DFT results

compound  symmetry  system  theory  remark  volume [A^3/atom]  measured
MgTiCuZn  F$\bar{4}$3m  under an applied pressure of 10 GPa  DFT (LDA)  -  13  -
TaAuPtPd  I$\bar{4}$m2  -  SevenNet-0 (machine-learned potential)  -  16  -
Cs$_2$K$_2$OI$_2$  I4/mmm  -  DFT-r2SCAN  -  40  -
Cs$_2$SrCdBr$_6$  Fm$\bar{3}$m  -  PET-MAD-S 1.6 (machine-learned potential)  -  38  -
Ta3ZrW2C3  P3m1  -  DFT-PBEsol  -  14  -
In$_2$SSe$_2$  I4$_1$md  -  DFT-r2SCAN  -  34  -
Ge$_5$STe$_4$  R3m  -  r²SCAN+rVV10  doubtful: it relaxed to a cell whose proportions differ from the given one's by over 8%  33  -
SrCaCu$_2$Ga$_2$  P$\bar{3}$m1  -  optB88-vdW  -  22  -
Li2HgSnSSe3  Cm  -  DFT-r2SCAN  -  25  -
PbCd2ZnSe4  Pm  +1.2% biaxial strain in the (001) plane  DFT-r2SCAN  -  29  -
Pt2Cu2InSn  I4mm  -  DFT (LDA)  -  16  -
HfPt$_2$S$_6$  C2/m  -  HSE06+D3(BJ)  -  19  -
Sc$_2$O$_2$S  P$\bar{3}$m1  -1.5% axial strain in the [0001] direction  LAK  -  14  unstrained Sc2O2S (P63/mmc): volume 13.43 Å³/atom (diffraction)
Co$_2$C  Pnnm  +1.2% axial strain in the [100] direction  DFT-HSE06  -  9  unstrained Co2C (Pnnm): volume 9.38 Å³/atom (diffraction)
Mg$_2$Ag$_2$PdSn  Cm  -  DFT-PBEsol  -  18  -
CsOsF$_6$  R$\bar{3}$m  -  r²SCAN+D3(BJ)  -  18  -